First-principles data

crystal & space group & case & theory & result & measured \\
\hline
Li₂O₆SnW & No. 83 & at 5 GPa & DFT-PBEsol & hole mass (harmonic mean over directions) 1.716 m_e & - \\
Hf₂IrO₈Ta & No. 35 & - & MACE-MPA-0 (machine-learned potential) & volume 12.2 Å³ per atom & - \\
CuSe3 & P4/mmm & - & PBE+D4 & lowest optical phonon at the zone centre (negative if imaginary) 14.86 cm⁻¹ & - \\
fcc cobalt & - & - & DFT-PBE & elastic constant C12 169.9 GPa; elastic constant C44 144.1 GPa; largest spin moment on one atom 1.739 μB; Poisson's ratio (Hill average) 0.290; longitudinal speed of sound in a polycrystal 6.244 km/s; transverse speed of sound in a polycrystal 3.394 km/s & C12 = 160 GPa (298 K), C44 = 92 GPa (298 K), Poisson's ratio = 0.337 (β (fcc), 298 K); Co (P63/mmc): longitudinal speed of sound = 5.73 km/s (298 K); Co (cubic close-packed (fcc), nanocrystalline, Fm-3m): ordered moment = 1.8 μB (film, 21.6 nm, for Co, 300 K, SQUID magnetometry); Co (hcp, P63/mmc): transverse speed of sound = 3037 m/s, or 3.037 km/s (polycrystal) \\
AlHfN₃Zr & No. 156 & in the HfZrCrN₃ lattice & DFT (r2SCAN) & density of states within about 0.4 eV of the Fermi level 0.182 states/eV per atom & - \\
P₂SrV & No. 64 & - & DFT-PBEsol & density of states within about 0.4 eV of the Fermi level 0.597 states/eV per atom & - \\
BaEuGe₄P₄ & No. 105 & - & PBE+U & lattice constant a 7.601 Å; lattice constant c 8.467 Å & - \\
aluminum arsenide & - & (111)-plane biaxial strain: +1% & PET-MAD-S 1.6 (machine-learned potential) & energy relative to the unstrained cell 2.282 meV/atom; mean in-plane stress, positive in tension 1.541 GPa & - \\